Simulation summary

When a (110)-oriented surface of scandium cobalt carbide ScCo3C (Pm-3m) is calculated with r2SCAN, the surface energy σ is 2.49 J/m².
When the gallium antimonide GaSb is calculated with r2SCAN, the G-modulus is 35 GPa and the modulus of elasticity is 86 GPa. Experimentally, GaSb (F-43m) has a shear modulus of 35.4 GPa (zincblende, isotropic polycrystal average) and a Young's modulus of 76 GPa (cubic, 298 K).
When HgCd5O6 (C2/m) is calculated with r2SCANh, the calculated E_g^dir is 0.25 eV, the density is 9.04 g cm⁻³ and the decomposition energy (negative if stable) is 41 meV atom⁻¹.
When BiScO4 (I41md) is calculated with G₀W₀@r2SCAN, the bandgap calculated with G0W0 is 1.54 eV.
We ran RPBE on Hf2ZnN (P63/mmc) (slab: large) (remark: +2.12 eV on another face) and found that its RPBE adsorption energy difference E_ads(H) − E_ads(S) is 1.81 eV.
When the Ba-Ag compound BaAg (Pnma) is calculated with r2SCAN, the density is 5.63 g cm⁻³, the decomposition energy (negative if stable) is -21 meV atom⁻¹, the atomisation energy per atom is 2.72 eV/atom and the DOS(E_F) is 0.67 per eV per atom. As measured, it has a density of 5.68 g/cm³ (FeB type, X-ray diffraction).
When the barium vanadium oxide BaV2O6 (C222) is calculated with HSE06, the V/N is 15.9 Å³/atom.
We ran r2SCAN on the Ta-Pd-In compound TaPd12In3 (Cmmm) and found that its net magnetization is 0.00 μB/atom.
When pre-perovskite PbTiO3 (I4/m) is calculated with HSE06, the formation energy per atom is -2.38 eV/atom. In the lab, PbTiO3 (P4mm) shows a formation enthalpy of -1191 kJ/mol (single crystal, 298 K, Knudsen effusion mass spectrometry with DSC heat capacities).
When the Ba-Pd-Au compound BaPd2Au3 (P6/mmm) is calculated with r2SCAN, the formation energy per atom is -0.55 eV/atom.
When RaSiO3 (P212121) is calculated with r2SCAN, the net magnetization is 0.00 μB/atom.
When the Ca-Sn compound CaSn3 (Pm-3m) is calculated with the RPA on the rivals' mixture (on r2SCAN's orbitals), the RPA energy relative to competing phases is 16 meV atom⁻¹.
We ran r2SCAN+rVV10 on the silver scandium selenide AgScSe2 (P-3m1) and found that its net magnetization is 0.00 μB/atom.
We ran r2SCAN+rVV10 on the gadolinium iridium germanide GdIrGe (Pnma) and found that its formation energy per atom is -0.95 eV/atom.
We ran r2SCAN+rVV10 on Hg24Cd7CrSe32 (Cm) (remark: the magnetic order is undecided) and found that its maximum on-site magnetic moment is 3.34 μB, its net magnetization is 0.00 T, its magnitude of the spin polarisation P at the Fermi energy is 0.00 % and its energy advantage of parallel spin alignment over the best alternative arrangement is -1 meV per magnetic atom.
We ran RPBE on a (11-20)-oriented surface of titanium iron cobalt antimonide Ti2FeCoSb2 (R3m) (slab: large) and found that its RPBE adsorption energy of O is -1.57 eV.
When the Nb-Ni-Al compound NbNiAl (Amm2) is calculated with r2SCAN, the average energy of a set of vacancies is 2.23 eV.
When the Li-Pt-In compound Li2PtIn (F-43m) is calculated with r2SCAN, the formation energy per atom is -0.63 eV/atom.
When a (0001)-oriented surface of hafnium aluminum carbide Hf3Al3C5 (P63/mmc) is calculated with the study of adsorption in HSE06 (starting from r2SCAN's structures), the H adsorption energy (HSE06) is -1.07 eV.
When the antiperovskite Mn3ZnN(111) surface (Pm-3m) is calculated with r2SCAN, the electron work function is 4.67 eV.
When selenium at an interstitial site (Se_i) in thortveitite-type Sc2Ge2O7 (C2/m) is calculated with r2SCAN (remark: with the framework broken), the E_bind (single Se interstitial) is -3.71 eV.
When the (011) surface of Ag2MgSiS4 (Pc) is calculated with r2SCAN, the surface energy σ is 0.36 J/m².
When MnIn8Ga7Al16O48 (C2) is calculated with r2SCAN, the formation energy per atom is -2.53 eV/atom.
We ran HSE06 on CuHg2BS4 (I-42m) and found that its calculated E_g^dir is 1.51 eV and its calculated SOC-corrected band gap is 1.37 eV.